Calculated properties

orthorhombic HfSiO$_4$ (Cmmm), +1.2% (100) biaxial strain | GW (G0W0 from PBE) | computed bandgap: 3.7 eV [expt.: unstrained HfSiO4 (amorphous): band gap = 6.0 eV]
tetragonal ordered Hf$_{0.5}$Zr$_{0.5}$O$_2$ (I4$_1$/a) | BLYP | computed bandgap: 4.1 eV
Pt$_3$S$_3$Te$_2$Se, two-dimensional crystal, isotropic in-plane strain of +2% | hybrid DFT (HSE06) | computed bandgap: 1.8 eV
orthorhombic TiVN$_2$ (Pmm2) | DFT (r2SCAN) | computed bandgap: 0.0 eV
orthorhombic HfZr$_2$Ni$_3$Al$_3$ (Amm2), +0.75% (001) biaxial strain | DFT (PBEsol) | computed bandgap: 0.0 eV
cubic SrSi$_2$, +0.75% (001) biaxial strain | DFT (LDA) | computed bandgap: 0.0 eV [expt.: unstrained SrSi2 (P4332): band gap = 0.04 eV (polycrystal, electrical transport)]
orthorhombic Ir$_2$NiCuAl$_4$ (Cmmm), uniaxial strain ε = +2.4% along [010] | DFT (PBEsol) | computed bandgap: 0.0 eV
monoclinic NbW$_3$S$_2$Se$_6$ (Cm), +0.8% (001) biaxial strain | PBE+D3(BJ) | computed bandgap: 0.0 eV
trigonal ordered In$_{0.5}$Al$_{0.5}$P (P3m1), uniaxial strain ε = +2% along [1$\bar{1}$00] | HSE06@PBE | computed bandgap: 1.7 eV [expt.: In0.5Al0.5P (zincblende random alloy, F-43m): smallest direct gap = 2.6 eV (film, low-temperature optical absorption)]
monoclinic In$_3$AlP$_2$As$_2$ (Cm), +4.5% (100) biaxial strain, out-of-plane dimension fixed | HSE06@PBE | computed bandgap: 0.5 eV
tetragonal MgZn$_2$O$_3$ (I$\bar{4}$m2) | HSE06@PBE | computed bandgap: 3.2 eV [expt.: MgZn2O3 (alloy, P63mc): band gap = 3.99 eV (film, optical transmission)]
rhombohedral ordered Al$_{0.5}$In$_{0.5}$N (R3m), +2% (0001) biaxial strain | GLLB-SC | computed bandgap: 1.9 eV [expt.: Al0.5In0.5N (alloy, wurtzite, P63mc): optical gap = 2.56 eV (film, sputtered on sapphire, degenerate n-type 10^20-10^21 cm-3, Burstein-Moss shifted)]
rhombohedral ordered Mg$_{0.5}$Zn$_{0.5}$O (R3m), +1.5% (0001) biaxial strain | HSE06@PBE | computed bandgap: 3.3 eV [expt.: Mg0.5Zn0.5O (alloy, P63mc): band gap = 4.5 eV (film)]
monoclinic ordered Hf$_{0.4}$Zr$_{0.6}$N (C2/m), +2.4% (010) biaxial strain | DFT (PBEsol) | computed bandgap: 0.0 eV
tolbachite (CuCl2) (C2/m) | rev-vdW-DF2 (remark: doubtful: the gap is so narrow that the bands may be crossed or inverted) | computed bandgap: 0.0 eV
monoclinic LuSbP (C2) | DFT (PBEsol) | computed bandgap: 0.0 eV
rhombohedral Li$_2$TaNbO$_6$ (R$\bar{3}$), +2% (10$\bar{1}$0) biaxial strain, out-of-plane dimension fixed | HSE06@PBE | computed bandgap: 4.6 eV
tetragonal Zr$_2$CN (P4/mmm), +3% (100) biaxial strain, out-of-plane dimension fixed | DFT (PBE) | computed bandgap: 0.0 eV
trigonal LaScO$_3$ (P3m1) | GW (G0W0 from PBE) | computed bandgap: 5.3 eV [expt.: LaScO3 (Pnma): band gap = 6.0 eV (onset of optical conductivity)]
monoclinic MoCu$_5$ (Cm), lattice fixed to that of MoRu$_5$ | DFT (PBE) | computed bandgap: 0.0 eV
Bi2Se3, sheet | DFT (PBEsol) | computed bandgap: 0.9 eV
orthorhombic ordered PdGe$_{0.5}$Si$_{0.5}$ (Pmn2$_1$) | WC | computed bandgap: 0.0 eV
CuAu-ordered Ga$_{0.5}$Al$_{0.5}$N | HSE06@PBE | computed bandgap: 4.2 eV
trigonal Se (P3$_1$21) | hybrid DFT (HSE06) | computed bandgap: 1.1 eV [expt.: band gap = 1.74 eV]